orthorhombic CsCuO (Cmcm) | GGA-PBE | V/N 27.4 Å^3/atom; vs measured: volume = 25.60 Å³/atom (diffraction)
cubic TiNbFe4 (F-43m) | r²SCAN | V/N 13.4 Å^3/atom
hexagonal Ra4BaO5 (P63/mmc) | r²SCAN | V/N 22.9 Å^3/atom
cubic MnS (Pm-3m) | r²SCAN | V/N 16.1 Å^3/atom; vs measured: MnS (F-43m): volume = 21.95 Å³/atom (diffraction)
hexagonal KSe (P-62m) | r²SCAN | V/N 34.8 Å^3/atom
orthorhombic ScMnCo2Si2 (Pmn21) | r²SCAN | V/N 13.3 Å^3/atom
HfZr2TiAl3 (P-6m2) | r²SCAN | V/N 18.7 Å^3/atom
monoclinic Ba2PbPoO6 (C2/m) | HSE | V/N 16.2 Å^3/atom
monoclinic Rb2C2O4(CO3) (P21) | r²SCAN | V/N 17.0 Å^3/atom
tetragonal AgF2 (I41/a) | r²SCAN | V/N 21.0 Å^3/atom; vs measured: AgF2 (Pbca): volume = 13.80 Å³/atom (diffraction)
hexagonal Sc5In3 (P63/mcm) | GGA-PBE | V/N 24.1 Å^3/atom
Zr4FeNi (I422) | GGA-PBE | V/N 18.6 Å^3/atom
Ca4SbPO (I4mm) | r²SCAN | V/N 23.9 Å^3/atom
NiAs-type CoS | r²SCAN | V/N 13.1 Å^3/atom; vs measured: volume = 12.66 Å³/atom (diffraction)
BaRuZnH6 (Fdd2), no spin | r²SCAN | V/N 11.4 Å^3/atom
tetragonal UNiGa5 (P4/mmm) | r²SCAN | V/N 17.3 Å^3/atom; vs measured: volume = 17.32 Å³/atom (diffraction)